Calculated properties

Sn1 Zr3 (P63/mmc, no. 194) | DFT (PBEsol) | density of states N(E) averaged over approximately EF ± 0.4 eV 0.953 states/eV per atom
Mn1 S1 Se1 (P-3m1, no. 164), superlattice period 2 + 2 | HSE06 hybrid DFT | maximum atom-resolved spin moment 3.626 Bohr magnetons
Ge1 Ni1 Pt1 Sr1 (P2/m, no. 10), superlattice period 1 + 1 | r2SCAN meta-GGA | density of states N(E) averaged over approximately EF ± 0.4 eV 0.483 states/eV per atom
MgCdAt4 (I-4), 3 + 3 superlattice | DSH | theoretical energy gap 3.77 eV
Ge1 Pt2 Sr1 (R-3m, no. 166) | r2SCAN meta-GGA | ΔEf -0.78 eV per atom
Ga1 Pd1 Zr1 (P63/mmc, no. 194) | DFT (PBEsol) | ΔEf -0.79 eV per atom
As1 In3 Sb2 (F222, no. 22) | HSE12 | density of states N(E) averaged over approximately EF ± 0.4 eV 0.339 states/eV per atom
cubic perovskite barium zirconate | MS-PBEl | cell volume per atom 15.1 Å3/atom; vs experimental value: volume = 14.73 Å³/atom (diffraction)
Ca2 In2 S5, nanosheet, parallel-stacked bilayer, S on top of In | HSE06+D3 | theoretical energy gap 1.83 eV
Hf1 O1 Y3 (Pm-3m, no. 221) | HSE06 hybrid DFT | theoretical energy gap 0.00 eV
orthorhombic ruthenium diboride | AM05 (remark: doubtful: it includes the strain energy of another functional's geometry) | ΔEf -0.36 eV per atom
LaYIr2AlGa2 (Cm), 1 + 1 superlattice | vdW-DF-cx | density of states N(E) averaged over approximately EF ± 0.4 eV 0.537 states/eV per atom
Fe1 Ni4 Pt1 (Amm2, no. 38) | GAM | density of states N(E) averaged over approximately EF ± 0.4 eV 0.933 states/eV per atom | spin polarization near EF -64.82 % | maximum atom-resolved spin moment 3.076 Bohr magnetons
chromium sulfide chloride, nanosheet, bilayer, parallel stacking, Cl over Cl | HISS | magnetic moment 1.00 μB/atom
Co1 Fe1 Pt6 (Fm-3m, no. 225), superlattice period 1 + 1 | EAM (force field) | arithmetic mean of the Voigt and Reuss shear moduli 79.21 GPa | isotropic Young's modulus in the Voigt–Reuss–Hill (VRH) scheme 217.1 GPa | Poisson's ratio from the Hill-averaged bulk and shear moduli 0.370 | longitudinal sound velocity vl (polycrystalline) 4.478 km/s | transverse sound velocity vt of the polycrystalline aggregate 2.033 km/s | Debye temperature from elastic constants 283.7 K
As1 In1 K1 (C2/m, no. 12) | MS0 (remark: doubtful) | CBM effective mass 0.19 m₀